First-principles data

Formula	Symmetry	Case	Method	Remark	Result	lab value
Cu5Si	No. 189	uniaxially strained by -1% along [11-20]	DFT-HSE06	-	mean density of states in a window of roughly ±0.2 eV centred on EF 0.244 states/eV per atom; strain energy Es 0.484 meV/atom; σ_uniaxial (tensile > 0) -0.434 GPa	-
half-Heusler ZrPtSn	-	uniaxially strained by +1.5% along [001]	DFT-PBEsol	-	strain energy Es 2.141 meV/atom; σ_uniaxial (tensile > 0) 2.292 GPa	-
Ba2CuZnO4	No. 123	-	SevenNet-l3i5 (machine-learned potential)	-	elastic constant C44 16.48 GPa; νH 0.294; speed of sound (longitudinal, polycrystalline) 4.218 km s⁻¹; transverse sound velocity vt of the polycrystalline aggregate 2.280 km s⁻¹; Debye temperature (elastic) 288.6 K	-
Cd3ZnSe3Te	No. 6	-	DFT-HSE06	without LO-TO splitting	ω_max(Γ) 204 cm-1	-
MgAs2	No. 11	-	AM05	-	mean density of states in a window of roughly ±0.2 eV centred on EF 0.304 states/eV per atom	-
TiPt2In	No. 123	-	DFT (LDA)	doubtful: it relaxed to a cell whose proportions differ from the given one's by over 8%	calculated energy band gap 0.0 eV	-
zinc-blende BeSe	F-43m	+1.2% biaxial strain in the (111) plane	DFT-r2SCAN	without LO-TO splitting	ω_max(Γ) 490 cm-1	BeSe (F-43m): highest zone-centre phonon 501 cm⁻¹ (film, Raman scattering)
TaTiSi4	No. 38	same cell size and shape as ZrTiSi4	DFT-HSE06	-	mean density of states in a window of roughly ±0.2 eV centred on EF 0.404 states/eV per atom	-
MgHfGa6	P4/mmm	-	DFT-HSE06	-	mean density of states in a window of roughly ±0.2 eV centred on EF 0.329 states/eV per atom	-
BaSrZnP2	No. 36	-	PBE0	-	minimum optical phonon frequency ω_min at the Γ point (imaginary modes negative) 64.52 cm-1	-
Cd2Zn2SeTe3	No. 160	-	B3PW91	-	calculated energy band gap 1.7 eV	-
WPtNi2	No. 119	-	DFT-PBEsol	-	volume 13 A^3/atom	-
BeCd2STe2	No. 8	-	PET-OMAD-S (machine-learned potential)	-	bulk modulus B 51 GPa	-
CClN	No. 59	pressure: 1.5 GPa	DFT (LDA)	without LO-TO splitting	ω_max(Γ) 2243 cm-1	CClN (Pmmn) at ambient pressure: highest zone-centre phonon 2210 cm⁻¹ (polycrystal, 78 K, Raman)
V2MoIr	No. 225	-	PET-OMat-S (machine-learned potential)	-	modulus of rigidity (Hill average) 95.56 GPa; polycrystalline Young's modulus (Hill) 253.1 GPa; elastic constant C11 386.7 GPa; elastic constant C12 166.6 GPa; elastic constant C44 86.96 GPa; νH 0.324	-
AgAlS2	No. 166	uniaxially strained by -1.2% along [1-100]	DFT-PBEsol	-	minimum optical phonon frequency ω_min at the Γ point (imaginary modes negative) 67.06 cm-1	-
LiCdPS4	No. 82	same cell size and shape as LiCdPSe4	DFT-r2SCAN	-	calculated energy band gap 3.0 eV	-
LaNi2P2	I4/mmm	+2% biaxial strain in the (001) plane, other dimensions held	DFT-PBEsol	-	ρ × λ parallel to the c axis 12.65 10⁻¹⁶ Ω m²; strain energy Es 12.36 meV/atom; direction-averaged in-plane stress σip (positive for tension) 6.265 GPa	-
HfZr3C2N2	Cmmm	-	DFT-PBEsol	-	bulk modulus B 258 GPa	-
TiZnB	No. 164	-	MACE-MPA-0 (machine-learned potential)	-	volume 13 A^3/atom	-
Ge5Si	No. 156	uniaxially strained by +1.6% along [0001]	DFT-PBEsol	-	strain energy Es 2.596 meV/atom; σ_uniaxial (tensile > 0) 2.331 GPa	-
LaRhGa5	P4/mmm	-	DFT-PBEsol	without LO-TO splitting	ω_max(Γ) 228 cm-1	-
Ti6Ga2O	Fm-3m	-	DFT-PBEsol	-	bulk modulus B 148 GPa	-
Hf2PtS5Se	P3m1	+2% uniaxial strain along [1-100]	PBEsol+SOC	-	calculated energy band gap 0.3 eV	-
Ba2SrCaS4	No. 10	uniaxially strained by +1.5% along [100]	DFT-HSE06	-	calculated energy band gap 3.1 eV	-
Hg2SnGeAs4	I-4	-	DFT-r2SCAN	-	ΔEf 0.0 eV/atom	-
B2 CoGa	-	pressure: 6 GPa	SG4	-	calculated energy band gap 0.0 eV	-
Cd2Hg2STe3	R3m	-	Stillinger-Weber (force field)	-	modulus of rigidity (Hill average) 19.12 GPa; polycrystalline Young's modulus (Hill) 50.55 GPa; elastic constant C11 76.07 GPa; elastic constant C12 35.70 GPa; elastic constant C13 31.31 GPa; elastic constant C33 77.05 GPa	-
LiO2Cl	C2/c	-	DFT-r2SCAN	without LO-TO splitting	ω_max(Γ) 842 cm-1	-
BaPtO3	No. 63	-	PET-OMAD-S (machine-learned potential)	-	modulus of rigidity (Hill average) 59.49 GPa; polycrystalline Young's modulus (Hill) 157.6 GPa; νH 0.325; speed of sound (longitudinal, polycrystalline) 4.953 km s⁻¹; transverse sound velocity vt of the polycrystalline aggregate 2.522 km s⁻¹; Debye temperature (elastic) 353.3 K	-
VHfS4	No. 187	same cell size and shape as WHfS4	HSE06+D3(BJ)	-	net magnetic moment μ 0.2 μB per atom	-
ordered GaAs0.2Sb0.8	No. 160	-	r²SCAN+SOC	-	mean density of states in a window of roughly ±0.2 eV centred on EF 0.019 states/eV per atom	-